Computed values

formula	symmetry	case	theory	remark	result	experiment
AgBiOSe	P4/nmm	+3% biaxial strain in the (110) plane	DFT-r2SCAN	-	strain energy 14.70 meV/atom; average in-plane normal stress (+ tensile, − compressive) 3.906 GPa	-
Mg2ScIn	P4/mmm	-	rVV10	without LO-TO splitting	ω_max(Γ) 254 1/cm	-
MoNiGe	Imma	-	DFT-r2SCAN	-	crystallographic density Dx 9.683 g/cm3; average distance from each atom to its closest neighbor 2.497 Å; a 4.734 Å; length of lattice vector b 4.988 Å; c-axis length 6.602 Å; Ge-site bond length averaged over the 6 nearest neighbours 2.420 Å	-
Sr2AlO3H	I4mm	-	WC	-	harmonic mean of the directional hole effective masses 1.212 m0	-
Ta2PtAg3	R-3m	-	EAM (force field)	-	mean atomic volume 17 Å³ per atom	-
MgZnSn2As4	I-4	+2% biaxial strain in the (100) plane, other dimensions held	PET-OMat-S (machine-learned potential)	-	strain energy 7.198 meV/atom; average in-plane normal stress (+ tensile, − compressive) 1.969 GPa	-
beta-zirconium monosilicide	-	-	vdW-DF2	doubtful	⟨vF⟩ 4.452 10⁵ m/s	-
NaMgAs	F-43m	-	DFT-PBEsol	without LO-TO splitting	ω_max(Γ) 227 1/cm	-
tilasite (CaMgAsO4F)	-	at 8 GPa	rMS-RPBEl	-	mean atomic volume 12 Å³ per atom	CaMgAsO4F (C2/c) at ambient pressure: volume 12.11 Å³/atom (diffraction)
CaCdAl8O14	C2	-	DFT (LDA)	-	mean atomic volume 12 Å³ per atom	-
V4B2SnGe	P-6m2	-	SCAN	-	theoretical VBM–CBM gap 0.0 eV	-
CsYHgBr6	P312	-	r2SCAN+D3(BJ)	-	formation energy from the elements -1.8 eV per atom	-
Ni2PtAl3	Cmmm	-	optB86b-vdW	-	formation energy from the elements -0.7 eV per atom	-
NbPtGa	F-43m	-	PET-OMat-S (machine-learned potential)	without LO-TO splitting	ω_max(Γ) 208 1/cm	-
distrontium cuprate	Immm	-	MS1	-	DOS within ~0.2 eV of EF 0.115 states/eV per atom	-
Cd5ZnS4Se2	P3m1	-	PET-OMAD-S+D3(BJ) (machine-learned potential)	-	formation energy from the elements -0.6 eV per atom	-
BeCd3SeTe3	R3m	-	DFT-HSE06	-	theoretical lowest direct bandgap 1.364 eV; harmonic mean of the directional hole effective masses 0.264 m0	-
Ba4Pb2BiAsSb2	Pm	-	DFT-HSE06	-	theoretical lowest direct bandgap 0.580 eV; harmonic mean of the directional hole effective masses 0.424 m0	-
RbK5P2	P3m1	+1.5% biaxial strain in the (0001) plane	DFT-PBEsol	-	mean atomic volume 36 Å³ per atom	-
VZrCN	P4/nmm	-	AM05	-	DOS within ~0.2 eV of EF 0.477 states/eV per atom	-
SnGe4	R3m	-	DFT-PBEsol	-	DOS within ~0.2 eV of EF 0.055 states/eV per atom	-
ZrRuNiSi2	I-4m2	-	DFT-PBEsol	-	minimum optical phonon frequency ω_min at the Γ point (imaginary modes negative) 144.7 1/cm; 300 K lattice-scattering resistivity in the basal plane 24.38 μΩ-cm; 300 K lattice-scattering resistivity along c 13.18 μΩ-cm; electron-phonon coupling strength λ 0.335; electron mean free path λ (300 K) 7.030 nm	-
Pt2AsP3	P2_1	-	DFT-r2SCAN	-	mean atomic volume 16 Å³ per atom	-
FeCoPt2Ni4	C222	-	DFT-r2SCAN	-	formation energy from the elements -0.2 eV per atom	-